DFT results

Al1 Ga1 O8 P2 [Cm, monoclinic] by r2SCAN+D3(BJ) => mean electronic relative permittivity 2.867, long-wavelength refractive index (mean over directions) 1.693
As2 H2 K3 Rb1 Zn2 [Pm, monoclinic], -1.2% [001] uniaxial strain by DFT (PBEsol) => volume 26 Å³ per atom
δ′-NbN [P63/mmc], +1% biaxial strain in the (11-20) plane, other dimensions held by DFT (LDA) => calculated band gap 0.0 eV; vs experimental value: unstrained NbN (δ, cubic, Fm-3m): band gap 0 eV (a metal, no gap)
Ga2Al3N5 [Imm2] by PET-OMat-S (machine-learned potential) => volume 11 Å³ per atom
In4SeS3 [Cm] by rVV10 => bulk modulus 30 GPa
yttrium oxide [R-3c, rhombohedral] by MACE-MPA-0 (machine-learned potential) => formation energy -3.7 eV per atom; vs experimental value: Y2O3 (Ia-3): formation enthalpy -1907 kJ/mol (298 K)
Al3 Co2 Mn1 [P4/mmm, tetragonal] by DFT (LDA) => calculated band gap 0.0 eV
zinc metavanadate [C2, monoclinic] by DFT (PBEsol) => static dielectric constant 12; vs experimental value: ZnV2O6 (C2/m): static permittivity 14.6 (polycrystal, microwave dielectric measurement)